compound	space group	system	expt.	method	remark	result
2H-WSe2	P63/mmc	+3% uniaxial strain along [11-20], other dimensions held	unstrained WSe2 (P63/mmc): highest zone-centre phonon 310 cm⁻¹ (resonant Raman scattering)	GFN1-xTB (tight binding)	without LO-TO splitting	top zone-centre optical mode 305 cm^-1
MnFe$_2$Co$_3$	Pmmm, orthorhombic	-	-	r²SCAN	-	total magnetic moment per atom 2.24 μ_B/atom